Computed values

Calculations on perovskite rubidium manganese fluoride (-2% biaxial strain parallel to (001)) with PBEsol yield a volume of 14.5 Å³/atom. With PET-OMat-S (machine-learned potential), we obtain for tetragonal PdPb2 in I4/mcm, tetragonal (+0.5% biaxial strain parallel to (001)) a volume of 24.6 Å³/atom. Experiment gives unstrained PdPb2 (I4/mcm) a volume of 22.95 Å³/atom (diffraction). Calculations on low quartz (silica) with PBE yield a volume of 13.0 Å³/atom. Measurements on it find a volume of 12.55 Å³/atom (diffraction). With PET-OMat-S (machine-learned potential), we obtain for CdCuO2 in P4/mmm a volume of 11.9 Å³/atom.